Compound; Symmetry; Case; Theory; Remark; Computed E_gap [eV]; experiment
rhombohedral BaZrO₂; R3m, no. 160; under uniaxial strain of -3% in the [0001] direction; PBEsol; -; 0.00; -
monoclinic HfPdS₄; P2/m, no. 10; -; rev-vdW-DF2; -; 0.20; -
rhombohedral BaTiO3; R3m; +4.5% biaxial strain in the (0001) plane, other dimensions held; PBEsol; -; 2.60; unstrained BaTiO3 (P4mm): band gap = 3.05 eV (approximate value)
tetragonal Pb₄SnTe₅; I4/mmm, no. 139; -; PBE; -; 0.46; Pb0.8Sn0.2Te (alloy, Fm-3m): band gap = 0.21 eV (300 K, p-type, electrolyte contact, near-surface region, capacitance-voltage extrapolation)
tetragonal Sr₃ZrIrO₇; I4mm, no. 107; -; r2SCAN; -; 0.00; -
trigonal ordered Si₀.₅Ge₀.₅; P3m1, no. 156; -; PBEsol; -; 0.16; Si0.5Ge0.5 (alloy, amorphous): optical gap = 1.45 eV (film, hydrogenated a-Si,Ge:H, about 50 at.% Ge, glow discharge, Tauc plot)
TiSi2O6; C2; -; HSE06; -; 5.86; -
tetragonal KLaTi₂O₆; I4̄2m, no. 121; (001) in-plane biaxial strain of -0.8%; PBE; -; 1.97; -
chalcopyrite AGSe; -; (001) in-plane biaxial strain of +4.5%; revTPSS; -; 0.42; unstrained AgGaSe2 (I-42d): band gap = 1.76 eV (single crystal, 295 K, optical absorption edge)
RbBaInP2; P-4m2; -; LDA; -; 0.00; -
alpha-cesium lead triiodide; -; -; PBEsol0; -; 2.57; -
rhombohedral ZnSiN₂ (zinc silicon nitride); R3m, no. 160; -; HSE06@PBE; -; 2.20; -
monoclinic ordered Sn₀.₂₅Ge₀.₂₅Si₀.₅O₂; C2, no. 5; (100) in-plane biaxial strain of -2.4%; HSE06@PBE; -; 5.12; -
tetragonal ZrSnTe₄; I4̄, no. 82; -; PBE+rVV10L; doubtful: the gap is so narrow that the bands may be crossed or inverted; 0.13; -
rhombohedral ordered MnPS₁.₅Se₁.₅; R3, no. 146; (0001) in-plane biaxial strain of +0.5%; rev-vdW-DF2; -; 0.81; -
tetragonal ordered Sc₀.₅In₀.₅N; P4/mmm, no. 123; -; GW (G0W0 from LDA); -; 1.59; -
monoclinic ordered HfVSi₁.₅Ge₀.₅; Pm, no. 6; -; PBEsol; -; 0.00; -
cubic LiRuPb₂; Fm3̄m, no. 225; -; PBEsol+SOC; -; 0.00; -
monoclinic CoAuBi₄; C2/m, no. 12; -; LDA; -; 0.00; -
triclinic ordered HfSnSe₀.₅S₃.₅; P1, no. 1; -; HSE06@PBE; doubtful: the step to a band edge, which was taken from another method's bands, may not hold here; 0.57; -
monoclinic ordered In₀.₅Ga₁.₅O₃; Cm, no. 8; -; LDA; -; 1.72; In0.5Ga1.5O3 (alloy, monoclinic beta-Ga2O3 type (dominant), C2/m): band gap = 4.55 eV (film)
NaTlZn2F6; Pmm2; at 2.5 GPa; HSE06@PBE; -; 5.13; -
As₂Se₃ (arsenic selenide); -; 2D sheet, uniaxial ε = -0.8% along the shortest lattice translation; HSE06@PBE; -; 2.10; -
monoclinic Pb₂YTaS₆; C2/m, no. 12; -; PBE0; -; 2.10; -